PBE predicts that AlCu intermetallic [Pmmn] (under biaxial strain of +1.2% in the (010) plane) has an average volume per atom of 13.9 Å^3/atom. Measurements on unstrained AlCu (C2/m) find a volume of 14.03 Å³/atom (diffraction).

PET-OMat-S (machine-learned potential) gives HfZrSiGe [Pmm2] an average volume per atom of 18.6 Å^3/atom.

PBE gives Mg4Se3Te [P3m1] an average volume per atom of 28.6 Å^3/atom.

PBEsol gives the tin platinum telluride SnPtTe4 [P2/m] an average volume per atom of 26.9 Å^3/atom.

r²SCAN gives Hf3Si3N8 [P31c] an average volume per atom of 13.3 Å^3/atom.

SevenNet-0 (machine-learned potential) gives the indium gallium nitride InGa2N3 [R3] an average volume per atom of 13.1 Å^3/atom.

PBE+U gives the barium lead hafnium oxide BaPbHf2O6 [Pmm2] an average volume per atom of 14.8 Å^3/atom.

r²SCAN predicts that the barium indium tantalum oxide Ba2InTaO6 [P4/mmm] has an average volume per atom of 14.4 Å^3/atom.

PBE+D3 predicts that rhombohedral BiI3 has an average volume per atom of 43.9 Å^3/atom. As measured, it has a volume of 42.23 Å³/atom (diffraction).

rev-vdW-DF2 predicts that B3N2As [Cm] has an average volume per atom of 10.5 Å^3/atom.

PET-OMat-S (machine-learned potential) predicts that PtNiCu3 intermetallic [R3m] (under biaxial strain of +2% in the (0001) plane) has an average volume per atom of 12.9 Å^3/atom.

PBE predicts that BiSbSe3 [Cc] (under biaxial strain of -1% in the (100) plane) has an average volume per atom of 30.2 Å^3/atom.